Simulation summary

brownmillerite Ba2In2O5, substitutional Tl on the In site (4-fold site), dopant: Tl, 25% by r²SCAN+D3(BJ) -> computed largest gap near EF 1.093 eV, computed HOMO-LUMO gap 1.093 eV; vs measured: Ba2In2O5 (Ima2): optical gap 2.94 eV (at an unstated temperature, by diffuse reflectance spectroscopy, on a polycrystal)
Al1 Bi1 Se1, substitutional Te on the Bi site in a sheet, 1 of 12 replaced by BEEF-vdW -> computed largest gap near EF 0.863 eV, computed HOMO-LUMO gap 0.000 eV
β-TaNO (P21/c, #14), substitutional P on the N site, dopant: P, 12.5% by r²SCAN -> computed largest gap near EF 1.548 eV, computed HOMO-LUMO gap 1.548 eV; vs measured: undoped TaNO (P21/c): band gap 2.4 eV (powder, metal-loaded photocatalyst)
hexagonal BaTiO3 (P63/mmc, #194), substitutional S on the O site (site 1 of 2), 1 of 18 replaced by r²SCAN+D3(BJ)-ATM -> computed largest gap near EF 1.227 eV, computed HOMO-LUMO gap 1.227 eV; vs measured: undoped BaTiO3 (P4mm): band gap 3.2 eV
HgZnC4N4S4 (P1), neutral N vacancy, 28-atom cell by HSE06 -> computed largest gap near EF 1.413 eV, computed HOMO-LUMO gap 1.328 eV, M_tot per cell 1 μB, maximum site-projected spin moment 0.299 μB
Ga2 O7 Si2 (C2/m, #12), neutral H interstitial, periodic cell with 33 atoms by LDA -> computed largest gap near EF 3.290 eV, computed HOMO-LUMO gap 0.000 eV
Br2 S2 Zr1, neutral S monovacancy (site 2 of 2) in a sheet, periodic cell with 30 atoms by PBEsol -> computed largest gap near EF 1.548 eV, computed HOMO-LUMO gap 1.548 eV
Al5 In1 Sb6 (Pm, #6), substitutional Zn on the Al site (site 3 of 5), 1 of 10 replaced by LAK -> computed largest gap near EF 1.224 eV, computed HOMO-LUMO gap 0.000 eV